Simulation summary

CoPdGe4 (R-3m) (-2% biaxial strain in the (0001) plane) was studied in DFT-LDA, where its density of states within about 0.2 eV of the Fermi level equals 0.373 states/eV per atom.
Within MACE-MPA-0 (machine-learned potential), Rb2In2PbSn (P4mm) (remark: without LO-TO splitting) is found to have a highest zone-center phonon frequency of 109 cm⁻¹.
Within DFT (PBEsol), CdTe (cadmium(II) telluride) (P4_2/mnm) is found to have a volume of 36.3 Å³ per atom. As measured, CdTe (F-43m) has a volume of 34.01 Å³/atom (diffraction).
Within rVV10, BiSbAs2 (R3m) (+1% uniaxial strain along [1-100], other dimensions held) is found to have a lowest optical phonon at the zone centre (negative if imaginary) of 36.69 cm⁻¹.
half-Heusler titanium cobalt antimonide (+2.4% biaxial strain in the (001) plane) was studied in PET-OMAD-S (machine-learned potential), where its mean lattice thermal conductivity at 300 K equals 15.80 W/(m K), its lattice thermal conductivity across the c axis at 300 K equals 15.11 W/(m K), its lattice thermal conductivity along the c axis at 300 K equals 17.18 W/(m K) and its mean lattice thermal conductivity at 300 K with a single isotope of each element equals 16.12 W/(m K). Experimentally, TiCoSb (half-Heusler, F-43m) has a thermal conductivity of 25 W/(m K) (323 K, undoped). Experimentally, unstrained TiCoSb (F-43m) has a thermal conductivity of 19 W/(m K) (polycrystal, 295 K). Experimentally, unstrained TiCoSb (half-Heusler, F-43m) has a thermal conductivity of 8.07 W/(m K) (300 K, lattice part, electronic part subtracted by Wiedemann-Franz law).
Within r2SCAN meta-GGA, RbGeSbBr6 (P312) is found to have a volume of 38.5 Å³ per atom.
hcp Ru (P63/mmc) (+3% uniaxial strain along [0001]) was studied in r2SCAN meta-GGA (remark: doubtful), where its energy relative to the unstrained cell equals 21.41 meV/atom.
BaCaBeSb2 (Cmc21) (at 0.5 GPa) was studied in r2SCANh+SOC, where its calculated smallest direct gap equals 0.909 eV.
Within r2SCAN meta-GGA, Cu2InGaS4 (I-4) (+1.5% uniaxial strain along [110], other dimensions held) is found to have a lowest optical phonon at the zone centre (negative if imaginary) of 74.80 cm⁻¹.
TiRh2 (Cmmm) was studied in PET-OMAD-S (machine-learned potential) (remark: without LO-TO splitting), where its highest zone-center phonon frequency equals 280 cm⁻¹.
Within vdW-DF3-opt2, YHfGe (P4/nmm) is found to have a formation energy of -0.71 eV per atom.
Within DFT (PBEsol), Hf2Si3C5 (I-4m2) is found to have a bulk modulus of 187 GPa.
Ca2AlNbO6 (Fm-3m) was studied in vdW-DF-cx, where its highest zone-centre vibration of the computed cell equals 897.0 cm⁻¹, its Poisson's ratio (Hill average) equals 0.241, its longitudinal speed of sound in a polycrystal equals 8.889 km/s, its transverse speed of sound in a polycrystal equals 5.189 km/s and its elastic Debye temperature equals 762.1 K.
Within mBEEF, ZnMn2SnO6 (R3) is found to have a net magnetic moment of 0.80 μB per atom.
Within r2SCAN meta-GGA, w-BN (P63mc) is found to have a volume of 5.9 Å³ per atom. As measured, BN (F-43m) has a volume of 5.91 Å³/atom (diffraction).
RbK2Cu3P2 (R-3m) was studied in r2SCAN+D4 (remark: doubtful), where its mean electron effective mass equals 0.40 electron masses.
Within DFT-LDA, ZrGaAl2 (Fmmm) is found to have a density of states within about 0.4 eV of the Fermi level of 0.343 states/eV per atom.
Within AM05, Ca2O2Cl3 (C2/m) (-3% uniaxial strain along [100], other dimensions held) is found to have a calculated band gap of 0.00 eV.
Within HSE06 hybrid DFT, Mg3Sc6Hf2Ti (Cmmm) is found to have a calculated band gap of 0.00 eV.
Within HSE06 hybrid DFT, RhAg (Pm-3m) is found to have a density of states within about 0.2 eV of the Fermi level of 0.602 states/eV per atom, a spin polarisation near the Fermi level of -74.71 % and a largest spin moment on one atom of 1.236 μB.
Within DFT-LDA, WRuNi2 (I-4m2) (remark: doubtful: it includes the strain energy of another functional's geometry) is found to have a formation energy of -0.06 eV per atom.
Within DFT (PBEsol), In2GaBSb3P (Pmm2) is found to have a volume of 26.1 Å³ per atom.
Within r2SCAN meta-GGA, HfTiSn2 (P4/mmm) (on the lattice of HfTiAl2) is found to have a resistivity times mean free path, ρλ (in the basal plane) of 11.49 10⁻¹⁶ Ω m² and a resistivity times mean free path, ρλ (along c) of 12.36 10⁻¹⁶ Ω m².
Within PET-OMat-S (machine-learned potential), SrCu2Si2 (I4/mmm) is found to have a formation energy of -0.35 eV per atom.
Within GFN1-xTB (tight binding), SnGe6Si (P3m1) is found to have a volume of 24.9 Å³ per atom.
Within DFT (PBEsol), Mg2Cd3S3Te2 (R3m) (+1.6% uniaxial strain along [11-20], other dimensions held) is found to have a lowest optical phonon at the zone centre (negative if imaginary) of 24.30 cm⁻¹.
Pt4Pd6LiCu (I4/mmm) was studied in HSE06 hybrid DFT, where its density of states within about 0.4 eV of the Fermi level equals 0.842 states/eV per atom.
Lu3SeS2 (P-3m1) was studied in r2SCAN meta-GGA, where its volume equals 20.2 Å³ per atom.
Within PET-MAD-S 1.6 (machine-learned potential), Sc3In2GaN6 (P3m1) (remark: without LO-TO splitting) is found to have a highest zone-center phonon frequency of 667 cm⁻¹.
MoAl2 (P4/mmm) was studied in r2SCAN+SOC, where its calculated band gap equals 0.00 eV. In experiments on MoAl2 (phase not stated), the band gap is 0 eV (metallic, no gap).
MoPt2Ag (P4/mmm) was studied in r2SCAN meta-GGA, where its density of states within about 0.2 eV of the Fermi level equals 0.545 states/eV per atom, its mean Fermi velocity equals 5.648 10⁵ m/s, its Drude plasma energy (mean over directions) equals 5.970 eV, its Drude plasma energy (in the basal plane) equals 6.104 eV, its Drude plasma energy (along c) equals 5.693 eV and its resistivity times mean free path, ρλ (mean over directions) equals 9.296 10⁻¹⁶ Ω m².
Within DFT (PBEsol), Ag2AlGaSe2Te2 (C2) (remark: without LO-TO splitting) is found to have a highest zone-center phonon frequency of 331 cm⁻¹.